At the r²SCAN+rVV10 level, orthorhombic InSn₃As in No. 44 shows a volume of 32.2 Å^3/atom.
According to r²SCAN, rhombohedral SrSn₂Bi₂ in No. 166 has a volume of 34.5 Å^3/atom.
According to r²SCAN, monoclinic K₂GaAlSe₄ in No. 15 has a volume of 28.5 Å^3/atom.
At the r²SCAN+U level, orthorhombic TiNbO₃N in No. 38 shows a volume of 11.2 Å^3/atom.
According to r²SCAN+rVV10, PdV2S6 in C2/m has a volume of 17.6 Å^3/atom.
At the HSE06 level, orthorhombic ZnGe₂Se in No. 31 shows a volume of 23.4 Å^3/atom.
As measured, Zr3Ni3Sb4 (I-43d) has a volume of 18.60 Å³/atom (295 K, diffraction). According to r²SCAN, Zr3Ni3Sb4 in I-43d has a volume of 18.8 Å^3/atom.
According to r²SCAN+U, zircon-type praseodymium orthovanadate has a volume of 14.8 Å^3/atom.